First-principles data

- chalcopyrite As2MgSi (space group I-42d, #122): HSE calculated min. direct gap 1.78 eV, calculated band-gap energy (incl. SOC) 1.73 eV; vs observed: band gap = 1.83 eV
- Ag8Ge4Hg3MoO16 (space group C2, #5): r²SCAN density ρ 7.28 g/cm³, E_hull (compound itself excluded from the hull) 200 meV/atom, cohesive energy (E_coh) 3.70 eV per atom
- Pd2V (space group Immm, #71): r²SCAN net spin moment 0.0 μ_B/atom
- BrCuO2Sr2 (space group R-3m, #166): r²SCAN+rVV10 cell volume per atom 22 Å3/atom; vs observed: volume = 22.21 Å³/atom (diffraction)
- O13Te5Yb2 (space group P-1, #2): r²SCAN heat of formation -1.7 eV per atom
- TbCu16Au4In3 (space group P-43m): r²SCAN heat of formation -0.1 eV per atom
- hcp Sc (space group P63/mmc, #194): r²SCAN density ρ 2.99 g/cm³, cohesive energy (E_coh) 4.03 eV per atom, total DOS at the Fermi energy 0.84 per eV per atom; vs observed: density = 2.989 g/cm³ (hexagonal), cohesive energy = 3.916 eV per atom
- Al15O48TiW8 (space group P312, #149): HSE heat of formation -2.6 eV per atom
- C4O2S4 (space group P21/c, #14): r²SCAN+rVV10 density ρ 2.11 g/cm³, E_hull (compound itself excluded from the hull) 269 meV/atom, cohesive energy (E_coh) 5.03 eV per atom
- Bi4CdSe7 (space group P-3m1, #164): HSE calculated electronic band gap 0.9 eV
- As2O6Sr (space group P-31m, #162): HSE heat of formation -1.8 eV per atom
- BCu2InSe4 (space group I-4, #82), (101) facet: band alignment (HSE06, as a correction to r²SCAN+rVV10) HSE06 driving force for photocatalytic H₂ evolution at pH 7 0.10 eV, depth of the valence band edge below the water oxidation level at pH 7 with the HSE06 hybrid functional 0.43 eV, lesser of the H₂ and O₂ evolution margins in neutral water at the lowest-energy facet with the HSE06 hybrid functional 0.10 eV
- CaFe3O12Ti4 (space group Im-3, #204): r²SCAN+U surface oxygen vacancy formation energy 5.05 eV
- F2NiO6S2 (space group P-3, #147): r²SCAN+U incompressibility 15 GPa
- Ge4Ni3Rh (space group P21/m, #11), (012) facet: RPBE DFT-RPBE adsorption energy E_ads of H -0.05 eV
- Ga3Hf2Sc (space group Imm2, #44), (116) facet: r²SCAN DFT-r2SCAN adsorption energy of atomic nitrogen -2.16 eV
- Cu2HgSiSe4 (space group I-42m): r²SCAN+rVV10 elongation of the equilibrium crystal shape 1, degree of flatness of the equilibrium particle shape 1.27, proportion of the equilibrium particle surface occupied by the dominant facet type 48 %, weighted surface energy of the Wulff shape 0.52 J/m2, formation energy ΔE_f for a 5 nm crystallite -0.250 eV per atom, sphericity of the equilibrium crystal shape 0.93
- O9Ru3Sr (space group P21/m, #11): r²SCAN modulus of rigidity 85 GPa, elastic modulus 209 GPa
- Ag3BiCa3F18La2 (space group P3, #143): PBE0 density ρ 5.64 g/cm³, E_hull (compound itself excluded from the hull) 4 meV/atom
- La2Si (space group I4/mmm, #139): r²SCAN largest atom-resolved magnetic moment 0.11 μB, μ_0M_s 0.00 T, Fermi-level spin polarization magnitude 0.00 %, energy by which FM order is favored over the best competing order -16.9 meV per magnetic atom
- A15 AuNb3, H interstitial defect (H_i): r²SCAN H–host binding energy for a single guest atom 0.26 eV, lattice volume expansion due to a single hydrogen interstitial 2.7 Å^3, ΔM_tot of the cell on adding one H atom -1.54 μB
- RuSSb (space group P21/c, #14): HSE06 with spin-orbit coupling where it matters, at 300 K HSE06 hole DOS mass 1.12 m0
- As2Sc3Se (space group Immm, #71), (105) facet: GGA-PBEsol workfunction 3.6 eV
- xenotime-type AsO4Sc: derived from a search for surface states (r²SCAN) semi-local surface gap normalised to the bulk value, E_g,surf/E_g,bulk 90 %
- AuGe4 (space group Ccce, #68): r²SCAN density ρ 8.51 g/cm³, E_hull (compound itself excluded from the hull) 279 meV/atom, cohesive energy (E_coh) 3.51 eV per atom, total DOS at the Fermi energy 0.39 per eV per atom
- Cd4Hg7 (space group P-6m2, #187): r²SCAN+rVV10 net spin moment 0.0 μ_B/atom
- Al3Nb2Pt (space group P63/mmc, #194): r²SCAN+rVV10 cell volume per atom 16 Å3/atom
- BaMg2O3 (space group Immm, #71): r²SCAN high-frequency dielectric constant ε_∞ (r2SCAN) 3.54
- Mg2MnO6W (space group P-1, #2): r²SCAN largest atom-resolved magnetic moment 4.04 μB, μ_0M_s 0.00 T, energy by which FM order is favored over the best competing order -7 meV per magnetic atom
- GeS2 (space group R-3m), no spin: HSE06+D3 cell volume per atom 19 Å3/atom; vs observed: GeS2 (I-42d): volume = 22.88 Å³/atom (diffraction)
- hexagonal GePd2, (11-21) facet: r²SCAN E_surf 1.3 J/m2
- Cu3Pt4Si (space group I4/mmm, #139), (114) facet: r²SCAN E_surf 1.5 J/m2